CuSn2 (Fm-3m) by HSE -> longitudinal speed of sound in a polycrystal 3.332 km/s, transverse speed of sound in a polycrystal 1.266 km/s, elastic Debye temperature 151.6 K
Co7Ge (Fm-3m) by PET-OMat-S (machine-learned potential) -> longitudinal speed of sound in a polycrystal 5.189 km/s, transverse speed of sound in a polycrystal 2.940 km/s, elastic Debye temperature 436.7 K
rocksalt indium monotelluride by MACE-MPA-0 (machine-learned potential) -> longitudinal speed of sound in a polycrystal 2.942 km/s, transverse speed of sound in a polycrystal 1.524 km/s, elastic Debye temperature 161.4 K; vs observed: InTe (I4/mcm): Debye temperature = 169 K (single crystal, calorimetric, T^3 term of the specific heat)
Ta3Ni (Pm-3n) by EAM (force field) -> longitudinal speed of sound in a polycrystal 3.554 km/s, transverse speed of sound in a polycrystal 1.608 km/s, elastic Debye temperature 211.8 K